formula, symmetry, functional, remark, result, experimental value
SrGe2S3, P-3m1, DFT (PBEsol), doubtful, mean electronic relative permittivity 12.84; long-wavelength refractive index (mean over directions) 3.583, -
Ba2TlTaO6, Fm-3m, r2SCAN meta-GGA, -, mean electronic relative permittivity 4.831; long-wavelength refractive index (mean over directions) 2.198; birefringence (extraordinary less ordinary index) 0.000, -
YNiSb, F-43m, DFT (PBEsol), doubtful, mean electronic relative permittivity 18.28; mean lattice thermal conductivity at 300 K 9.560 W/(m K); mean lattice thermal conductivity at 300 K with a single isotope of each element 9.820 W/(m K); long-wavelength refractive index (mean over directions) 4.275, "thermal conductivity 2.3 W/(m K) (300 K, lattice part)"
Rb2PbSe2O8, R-3m, r2SCAN meta-GGA, -, mean electronic relative permittivity 3.069; long-wavelength refractive index (mean over directions) 1.752; birefringence (extraordinary less ordinary index) -0.092, -